Simulation summary

AuGaSSe (R3m, No. 160), in the unit cell of InGaSSe by rVV10 -> DOS near EF (about ±0.2 eV) 0.673 states/eV per atom
alpha-Ge₃N₄, (112̄0) in-plane biaxial strain of +2.4% by DFT-LDA -> calculated Eg (direct) 2.121 eV
Zr₂Pd₂LiAg (Amm2, No. 38) by hybrid DFT (HSE06) -> formation energy -0.5 eV per atom
SnCN₂ (P6₃/mmc, No. 194) by PBEsol+SOC -> calculated energy band gap 0.0 eV
Y₂CoNiSe₆ (R3̄, No. 148) by hybrid DFT (HSE06) -> calculated energy band gap 0.0 eV
FeB-type HfSi (Pnma) by DFT (r2SCAN) -> formation energy -0.9 eV per atom [experimental value: formation enthalpy -34 kcal/mol (298 K, listed as formation energy)]
CsVBr₆ (C2/m, No. 12) by DFT (r2SCAN) -> volume per atom 36 Å3/atom
Sc₃AsS₂ (P3̄m1, No. 164) by DFT (r2SCAN) -> DOS near EF (about ±0.2 eV) 0.450 states/eV per atom, Drude ħω_p (rms average over x, y and z) 4.931 eV, free-carrier plasma energy in the ab plane 5.134 eV, intraband plasma energy for polarisation parallel to the c axis 4.498 eV, (ρλ)_avg over directions 13.22 10⁻¹⁶ Ω m², basal-plane resistivity scaling figure of merit (ρ0λ) 12.10 10⁻¹⁶ Ω m²
IrIn₂ (I4/mcm, No. 140) by DFT-LDA (remark: doubtful: it includes the strain energy of another functional's geometry) -> formation energy -0.2 eV per atom
Lu2CrO6 (I-42m) by DFT (PBEsol) -> formation energy -2.8 eV per atom
Ca2FeCo3Si2P2 (C2), +1.2% biaxial strain in the (001) plane by hybrid DFT (HSE06) -> DOS near EF (about ±0.2 eV) 0.221 states/eV per atom, energy relative to the unstrained structure 3.454 meV/atom, ⟨σ∥⟩ (tension positive) 3.232 GPa
GeSi3 (R-3) by hybrid DFT (HSE06) (remark: doubtful) -> calculated Eg (direct) 0.337 eV
Cd2SnPbPSb3 (P1) by PET-OMAD-S (machine-learned potential) -> volume per atom 32 Å3/atom
Ta₃Fe₃Ni₃AlGa₂ (Imm2, No. 44) by optB86b-vdW (remark: doubtful: it includes the strain energy of another functional's geometry) -> formation energy -0.3 eV per atom
KPtO₆I (P312, No. 149) by SCAN+rVV10 -> volume per atom 15 Å3/atom
rhombohedral Al4C3 (R-3m), +1.12% shear strain between [1-100] and [0001] by DFT (r2SCAN) -> lowest zone-centre optic mode frequency (negative when imaginary) 178.5 cm^-1, average high-frequency dielectric constant 7.241, zero-frequency electronic refractive index (directional average) 2.691 [experimental value: unstrained Al4C3 (R-3m): refractive index 2.7 (at 589 nm, single value)]
Sn5GeSi3C (Cm) by r2SCAN+SOC -> DOS near EF (about ±0.2 eV) 0.046 states/eV per atom
LiY₄Zn₂Al (R3̄m, No. 166) by hybrid DFT (HSE06) -> formation energy -0.3 eV per atom
BiSbSeTe2 (P2/m) by PET-OMAD-S+D3(BJ) (machine-learned potential) -> formation energy -0.2 eV per atom
InPO₄ (I4̄, No. 82) by DFT (r2SCAN) -> bulk modulus K 17 GPa [experimental value: InPO4 (Cmcm): bulk modulus 97 GPa (powder, synchrotron XRD in a diamond anvil cell)]
Mo₄C₃ (R3m, No. 160) by DFT (PBEsol) -> formation energy -0.1 eV per atom
InAl₂AsBi₂ (P3m1, No. 156) by hybrid DFT (HSE06) -> lowest zone-centre optic mode frequency (negative when imaginary) 28.43 cm^-1
A15 Ti₃Ir, (001) in-plane biaxial strain of +1.2% by PBEsol+DMFT -> maximum long-time d-shell magnetic moment in the paramagnetic phase 0.191 μB, maximum instantaneous local moment of a d shell 1.635 μB, quasiparticle mass enhancement 1/Z 1.184
NaHgBiS₄ (I4̄, No. 82) by PET-MAD-S 1.6+D3(BJ) (machine-learned potential) -> C11 20.37 GPa, C12 16.13 GPa, C13 14.86 GPa, C33 17.00 GPa, C44 6.17 GPa
SrBiPO₆ (P312, No. 149) by r2SCAN+D3(BJ) -> static k value 12
Ti₄CO (P2/m, No. 10) by DFT (r2SCAN) -> volume per atom 13 Å3/atom
AlTiSiN (P63mc) by hybrid DFT (HSE06) (remark: doubtful: it includes the strain energy of another functional's geometry) -> formation energy -0.4 eV per atom
Ga₄AlBN₆ (R3, No. 146), under an applied pressure of 2 GPa by DD-PBE0+SOC -> calculated Eg (direct) 4.428 eV
RbCaH3 (Pm-3m) by GW (G0W0@HSE06) -> calculated energy band gap 6.4 eV
CdI2-type SiS₂ (P3̄m1, No. 164), (0001) in-plane biaxial strain of +3% by MACE-MPA-0+D3(BJ) (machine-learned potential) -> volume per atom 19 Å3/atom [experimental value: unstrained SiS2 (I-42d): volume 21.34 Å³/atom (diffraction)]
TaNbVN3 (P-6) by SevenNet-0 (machine-learned potential) -> modulus of rigidity (Hill average) 55.27 GPa, polycrystalline Young's modulus (Hill) 154.7 GPa, C11 284.5 GPa, C12 222.1 GPa, C13 216.2 GPa, C33 500.4 GPa
GeS₂ (P2₁/c, No. 14) by SCAN+rVV10 -> formation energy -0.4 eV per atom [experimental value: GeS2 (phase not stated): formation enthalpy -125.4 kJ/mol (298 K)]